Within LDA, Rb₃NiO₂ (space group P4₂/mnm) (AFM, alternating (001) planes) is found to have a magnetic moment of 0.00 μB per atom. Within r2SCAN, Fe₃Ni₅ (space group Cmmm) is found to have a magnetic moment of 1.55 μB per atom. Within PBEsol, Co₂Ni₃Pt₅Cu₆ (space group P1) (P1 site ordering, fraction of unlike pairs = 41%) is found to have a magnetic moment of 0.34 μB per atom. Within r2SCAN, MnV₂S₂Se₂ (space group C2/m) (parallel (FM) spin order) is found to have a magnetic moment of 0.77 μB per atom. CrNiSn (space group F4̄3m) was studied in MS-PBEl (remark: not the ground state), where its magnetic moment equals 1.06 μB per atom. VSnSe₃Te (space group Cm) was studied in HSE06+D3(BJ), where its magnetic moment equals 0.24 μB per atom. Cu₅Co₇ (space group P3m1) (constrained to the Rh₅Co₇ lattice) was studied in PBEsol, where its magnetic moment equals 0.94 μB per atom. V₄MnIr₅ (space group P4/mmm) was studied in TPSS, where its magnetic moment equals 0.29 μB per atom. Within r²SCAN+SOC, CoPt₇ (space group I4/mmm) ((001) plane strained biaxially by +1.6%) is found to have a magnetic moment of 0.46 μB per atom. Within r2SCAN, SrCuMnGe₂ (space group I4̄m2) (uniaxially strained by +1% along [001]) is found to have a magnetic moment of 0.80 μB per atom. Within MGGAC, Sr2FeIr4Ge3 (space group P-4m2) (-0.75% uniaxial strain along [110]) is found to have a magnetic moment of 0.36 μB per atom. Within PBEsol, VFe (space group P4/nmm) is found to have a magnetic moment of 0.71 μB per atom. Experimentally, VFe (CuZn type, Pm-3m) has a saturation moment per atom of 0.49 μB (0 K, ordered state). Within r²SCAN+D3(BJ), V₄SSe₆Te (space group Cm) is found to have a magnetic moment of 0.33 μB per atom. Within PBEsol, Co₄Ge (space group C2/c) (FM ordering) is found to have a magnetic moment of 0.96 μB per atom. L10 FePd (space group P4/mmm) was studied in PBEsol, where its magnetic moment equals 1.63 μB per atom. When Fe0.5Pd0.5 (alloy, Fm-3m) is measured, the saturation moment per atom is 1.586 μB. Within r2SCAN, Eu2InBi5 (space group I4/mmm) (remark: not the ground state) is found to have a magnetic moment of 1.72 μB per atom.